{"compound": "gallium-I", "method": "GGA-PBE", "remark": "doubtful: the k-mesh, or the interpolation on it, may be too coarse", "volume [Å^3/atom]": 20.4, "expt.": "volume 19.59 Å³/atom (diffraction)"}
{"compound": "8H-zinc sulfide", "system": "pressure: 8 GPa", "method": "GGA-PBEsol", "volume [Å^3/atom]": 17.7, "expt.": "ZnS (8-layer polytype, P63mc) at ambient pressure: volume 19.71 Å³/atom (diffraction)"}
{"compound": "Ba₂ScTaO₆", "space_group": "No. 123", "method": "r²SCAN", "volume [Å^3/atom]": 14.1}
{"compound": "GeSiCSn", "space_group": "R3m", "method": "GGA-PBEsol", "volume [Å^3/atom]": 18.4}